Calculated properties

orthorhombic In2Ga3Sb5 (No. 44); PBEsol (remark: without LO-TO splitting); ω_max(Γ): 213 cm^-1
trigonal HfTaNbC3 (No. 156); PET-MAD-S 1.6 (machine-learned potential); lowest Γ-point phonon frequency excluding acoustic modes (imaginary reported as negative): 98.96 cm^-1
monoclinic In3AlSbPAs2 (No. 8); LDA (remark: without LO-TO splitting); ω_max(Γ): 368 cm^-1
L12-ordered CoPt3, +3% biaxial strain in (001), no Poisson relaxation; r2SCAN+rVV10 (remark: doubtful: the run may have ended in a false, metastable or unconverged electronic or spin state); magnetic moment per atom: 0.85 Bohr magnetons per atom; vs measured: unstrained Co0.25Pt0.75 (Pm-3m): saturation moment per atom = 0.61 μB
orthorhombic Ru3CuAl4 (No. 47); r2SCAN; ΔE_f: -0.70 eV per atom
trigonal MgAs2O6 (No. 162), -1.6% strain applied along the [11-20] axis; HSE06; average volume per atom: 9.9 Å³/atom
orthorhombic GaAlN2 (No. 59), -3% biaxial strain in (100), no Poisson relaxation; r2SCAN; strain energy E_s: 37.26 meV atom⁻¹; mean in-plane stress σ_∥ (positive = tensile): -23.71 GPa
monoclinic Cd2HgZnS4 (No. 8); r2SCAN (remark: without LO-TO splitting); ω_max(Γ): 313 cm^-1
tetragonal K2SrSnS4 (No. 121); HSEsol; calculated E_g: 3.35 eV
trigonal Ti2S (No. 164); r2SCAN+SOC; ΔE_f: -1.08 eV per atom
tetragonal magnesium oxide (No. 136); r2SCAN (remark: doubtful: differences from other cells or methods may come from unequal k-meshes, smearings or other settings); lowest Γ-point phonon frequency excluding acoustic modes (imaginary reported as negative): 127.7 cm^-1
tetragonal Sc2CoIn (No. 123); r2SCAN+SOC; calculated E_g: 0.00 eV
Heusler MnCo2Si (Fm-3m), +4.5% biaxial strain in the (110) plane, other dimensions held; r2SCAN; magnetic moment per atom: 1.25 Bohr magnetons per atom; vs measured: unstrained MnCo2Si (full-Heusler, Fm-3m): saturation moment per atom = 1.27 μB (bulk)
Ta4CP2N (P-3m1); LDA+SOC; average DOS within approximately ±0.2 eV of the Fermi level: 0.448 states/eV per atom
BaSr4O5 (C2/m); SevenNet-0 (machine-learned potential); average volume per atom: 18.5 Å³/atom
orthorhombic Hf5Cr (No. 65); LDA (remark: doubtful: it includes the strain energy of another functional's geometry); ΔE_f: 0.13 eV per atom